Computed values

At the M08-HX level, rhombohedral Al2AsIn3Sb4 (space group No. 160) (at 1.5 GPa) shows a calculated Eg^dir of 2.751 eV.
At the N12 level, orthorhombic barium vanadium nitride BaVN3 (space group No. 63) (at 4 GPa) shows a cell volume per atom of 14.7 Å³/atom.
At the DFT (LDA) level, tetragonal yttrium lead oxide Y6Pb3O2 (space group No. 139) shows a ΔEf of -1.62 eV/atom.
According to DFT-PBEsol, orthorhombic magnesium lanthanum oxide MgLa2O4 (space group No. 64) has a cell volume per atom of 13.5 Å³/atom.
At the DFT-PBEsol level, monoclinic MgO8SnSrTi2 (space group No. 8) shows a lowest zone-center optical phonon frequency (negative if imaginary) of 37.36 cm^-1, a one-third of the trace of the high-frequency dielectric tensor of 4.484 and a mean long-wavelength refractive index of 2.118.
At the DFT-r2SCAN level, cubic Nb-Rh compound NbRh3 (space group No. 221) (-3% biaxial strain in the (111) plane) shows a cell volume per atom of 13.8 Å³/atom. In the lab, unstrained NbRh3 (Pm-3m) shows a volume of 14.43 Å³/atom (diffraction).
At the DFT-PBEsol level, tetragonal Au2GeSiSr2 (space group No. 99) shows a cell volume per atom of 23.9 Å³/atom.
At the DFT-r2SCAN level, tetragonal Zn-Zr compound ZnZr (space group No. 129) shows a cell volume per atom of 18.6 Å³/atom. In the lab, ZnZr (Pm-3m) shows a volume of 18.56 Å³/atom (diffraction).
According to PET-OMAD-S (machine-learned potential), hexagonal AlHPRb (space group No. 186) (+3% biaxial strain in the (0001) plane) (remark: without LO-TO splitting) has a highest-frequency Γ mode without LO–TO splitting of 1640 cm^-1.
According to DFT-HSE06, monoclinic Cd2SeTe2Zn (space group No. 8) has a calculated Eg^dir of 1.575 eV.
According to DFT-PBEsol, V3MoRu2 (space group P4/mmm) (remark: without LO-TO splitting) has a highest-frequency Γ mode without LO–TO splitting of 305 cm^-1.
According to DFT-PBEsol, Zr2CSi (space group Pmc21) has a cell volume per atom of 14.3 Å³/atom.
According to DFT-HSE06, trigonal cadmium mercury zinc telluride Cd3HgZn2Te6 (space group No. 156) (at 0.5 GPa) has a cell length a of 4.521 angstrom, a c lattice constant of 22.25 angstrom, a calculated density of 6.047 g/cm³, an avg. NN distance rNN of 2.741 angstrom, a minimum distance from Zn to its nearest neighbors of 2.654 angstrom and a distance from Zn to its farthest first-shell neighbor of 2.726 angstrom.
According to DFT-PBEsol, tetragonal Ba4PbSe4Te (space group No. 87) has a lowest zone-center optical phonon frequency (negative if imaginary) of 33.89 cm^-1, a one-third of the trace of the high-frequency dielectric tensor of 7.389, a mean long-wavelength refractive index of 2.718 and a signed birefringence (nε − nω) of 0.407.
According to DD-r2SCANH, tetragonal ordered In0.2Al0.8N (space group No. 119) has a calculated Eg^dir of 4.225 eV. Measurements on In0.2Al0.8N (alloy, P63mc) find a band gap of 4.44 eV (film, in the basal plane, 300 K, spectroscopic ellipsometry).
At the DFT-r2SCAN level, Zr7Cr (space group Cmmm) shows a lowest zone-center optical phonon frequency (negative if imaginary) of 33.98 cm^-1.
According to DFT-PBEsol, In4Al2N5Sb (space group P3m1) has a ΔEf of -0.14 eV/atom.
According to DFT-r2SCAN, monoclinic hafnium zirconium sulfide Hf2ZrS6 (space group No. 8) has an orientationally averaged effective hole mass (harmonic average) of 0.678 m_0, a maximum phonon frequency at Γ (simulation cell) of 407.4 cm^-1 and a mixing enthalpy with respect to C2/m ZrS2 and C2/m HfS2 of 0.117 meV/atom.
According to MS0, cubic Mg-Zr-Ru compound MgZrRu4 (space group No. 216) has a density of states N(E) averaged over approximately EF ± 0.2 eV of 1.009 states/eV per atom.
At the LAK level, tetragonal lithium iron fluoride LiFeF4 (space group No. 82) shows a magnetic moment per atom of 0.83 μ_B/atom.
According to HSEsol+SOC, BaIn4Bi2 (space group C2/m) has a calculated band gap of 0.00 eV.
According to DFT-r2SCAN, monoclinic Al3As2InN2 (space group No. 8) has a calculated density of 4.479 g/cm³, an avg. NN distance rNN of 2.056 angstrom, a cell length a of 12.21 angstrom, a cell length b of 3.607 angstrom, a c lattice constant of 6.377 angstrom and a β angle of the conventional unit cell of 99.66 degrees.
At the DFT-HSE06 level, tetragonal BiLaO2Te (space group No. 107) shows a CBM effective mass of 0.21 m_0.
According to MACE-MPA-0 (machine-learned potential), monoclinic Cu2MgSSe3Sn (space group No. 8) (on the lattice of Cu2CdSnSSe3) has a lowest zone-center optical phonon frequency (negative if imaginary) of 61.14 cm^-1.
At the DFT-PBEsol level, rhombohedral LaPSSc (space group No. 160) shows a ΔEf of -1.86 eV/atom.
According to DFT-PBEsol, monoclinic AlGa3S5Se (space group No. 8) has a ΔEf of -0.75 eV/atom.
At the PBEsol0 level, monoclinic Ag2S3Sc2Se (space group No. 5) (+2% biaxial strain in the (001) plane, other dimensions held) shows a calculated band gap of 3.40 eV.
At the DFT (LDA) level, trigonal S7SeW2Zr2 (space group No. 156) (on the lattice of W2Mo2S7Se) shows a density of states N(E) averaged over approximately EF ± 0.4 eV of 0.341 states/eV per atom.
According to TM, trigonal C4SiTi2W (space group No. 156) has a density of states N(E) averaged over approximately EF ± 0.2 eV of 0.332 states/eV per atom.
According to DFT-HSE06, monoclinic Ag5FH4 (space group No. 12) has a calculated band gap of 0.00 eV.
At the r2SCAN+D3(BJ) level, monoclinic magnesium thorium bromide MgThBr6 (space group No. 12) shows a calculated density of 4.676 g/cm³, an avg. NN distance rNN of 2.697 angstrom, a cell length a of 6.831 angstrom, a cell length b of 11.79 angstrom, a c lattice constant of 6.825 angstrom and a β angle of the conventional unit cell of 108.0 degrees.
At the DFT-PBEsol level, hexagonal Mg-Zr-Ag compound MgZrAg (space group No. 194) shows a ρ(300 K) of 38.1 uOhm cm.